DFT results

When BiCuS2 (Pnma) is measured, the volume is 21.85 Å³/atom (diffraction). When BiCuS2 in P3m1, no. 156 is calculated with PBEsol, the atomic volume is 22.5 Å3/atom. We ran MS2 on TiGeO4 in Pmn21, no. 31 and found that its electron effective mass m* is 0.56 mₑ. When CaH12O6Br2 in P321, no. 150 (uniaxial ε_[0001] = +1%, ε⊥ = 0) is calculated with HSE06@PBE, the theoretical minimum direct energy gap is 5.498 eV. We ran PW91 on Ti2LaCsO6 in P4/mmm, no. 123 (remark: doubtful: it includes the strain energy of another functional's geometry) and found that its enthalpy of formation is -2.94 eV per atom. When a two-dimensional (2D) nanosheet of thallium gallium telluride is calculated with HSE06 (remark: doubtful), the ionisation energy is 5.58 eV. As measured, unstrained AuBr (P42/ncm) has a volume of 28.02 Å³/atom (diffraction). When P-gold(I) bromide (+2.4% biaxial strain parallel to (001)) is calculated with r2SCAN+D3(BJ), the atomic volume is 27.9 Å3/atom. When NbLi7O6 in R3, no. 146 (+3% biaxial strain parallel to (10-10)) is calculated with PBEsol (remark: doubtful), the electron effective mass m* is 2.60 mₑ. When SnHf2SiO8 in Pmmm, no. 47 is calculated with SevenNet-0 (machine-learned potential) (remark: without LO-TO splitting), the highest-frequency Γ mode without LO–TO splitting is 820 cm-1. We ran WC on Al2GaB3N6 in P3m1, no. 156 and found that its hole effective mass mh* harmonically averaged over directions is 0.716 mₑ. In the lab, unstrained Mo3P (I-42m) shows a band gap of 0 eV (a metal, no gap). When trimolybdenum phosphide in I-42m, no. 121 (uniaxially strained by -1.6% along [100]) is calculated with BLYP, the theoretical band-gap energy is 0.00 eV. We ran PET-OMAD-S (machine-learned potential) on Tl2MgC2 in P-3m1, no. 164 and found that its enthalpy of formation is 1.26 eV per atom. When HfSi3CGe3 in Pmm2, no. 25 is calculated with mBJ, the theoretical band-gap energy is 0.00 eV. When AsNbO4 in Pmn21, no. 31 is calculated with HSE06@PBE, the theoretical band-gap energy is 4.34 eV. When AuCu3Sn4 in C2/m (+4.5% shear strain between [010] and [100]) is calculated with PBEsol, the average nearest-neighbor distance ⟨dNN⟩ is 2.585 Å, the min. Cu–1NN distance is 2.493 Å and the d_max from Cu to its first coordination shell is 2.819 Å. Experiment gives SiC (P63mc) a formation enthalpy of -66.6 kJ/mol (4H). When 4H-silicon carbide in P63mc, no. 186 (P63mc configuration 2 prior to optimization) is calculated with PBE, the enthalpy of formation is -0.27 eV per atom. We ran LDA on MnNi3Al2 in P4/mmm (remark: doubtful: it includes the strain energy of another functional's geometry) and found that its enthalpy of formation is -0.39 eV per atom.